Q: What does PBEsol give for Bi3RhZrIr3O14 [R-3m]?
A: The density is 10.19 g cm⁻³, the signed distance to the hull of all other phases (positive above) is 40 meV per atom and the DOS at the Fermi level is 0.38 per eV per atom.

Q: What does r2SCAN give for MgInZrN3 [R3m]?
A: The density is 5.51 g cm⁻³, the signed distance to the hull of all other phases (positive above) is 120 meV per atom and the E_coh per atom is 5.01 eV atom⁻¹.

Q: What does r2SCAN give for PtIr2O6 [Pmn21]?
A: The calculated band gap E_g is 0.00 eV.

Q: What does r2SCAN+rVV10 give for LaNbF7 [P21/c]?
A: The magnetic moment per atom is 0.00 μB per atom.

Q: What does r2SCAN+U give for HfTi2O5 [P21]?
A: The E_f is -3.40 eV atom⁻¹.

Q: What does r2SCAN give for VW [Pm-3m]?
A: The signed distance to the hull of all other phases (positive above) is 3 meV per atom and the DOS at the Fermi level is 0.86 per eV per atom.

Task: estimate the r2SCAN+U result for La4Ti2O9 [P2/c] (remark: not an altermagnet).
Answer: current spin polarization along the optimal direction 0.00 %, max. AM spin splitting 0.00 eV and average AM spin splitting 0.000 eV

Q: What does r2SCAN give for Sm2Co2Si2B [C2/m]?
A: The bulk modulus K is 108 GPa.

Task: estimate the r2SCAN result for Zn3N2 [P63/mmc] (no spin).
Answer: calculated band gap E_g 0.00 eV
Measurements on Zn3N2 (Ia-3) find an optical gap of 1.25 eV (film, optical transmission).

Q: What does r2SCAN give for Hf5Mo2Co8Al5 [I4/mmm] (remark: the magnetic order is undecided)?
A: The magnetic moment per atom is 0.00 μB per atom.

Q: What does r2SCAN give for the Mn3Cu2 (001) surface [I4/mmm]?
A: The surface energy is 1.91 J/m².

Q: What does r2SCAN give for BaCaPtAs2 [Cmcm]?
A: The E_f is -1.13 eV atom⁻¹.

Q: What does r2SCAN+U give for NaV4O8 [Cm]?
A: The E_f is -2.44 eV atom⁻¹.

Q: What does HSE06 give for NaAgNb4Br4F24 [P-1]?
A: The calculated band gap E_g is 0.96 eV.

Task: estimate the r2SCAN+U result for CuVF3 [R-3c].
Answer: E_f -2.18 eV atom⁻¹

Task: estimate the r2SCAN result for MgMn2B4 [Immm].
Answer: bulk modulus K 170 GPa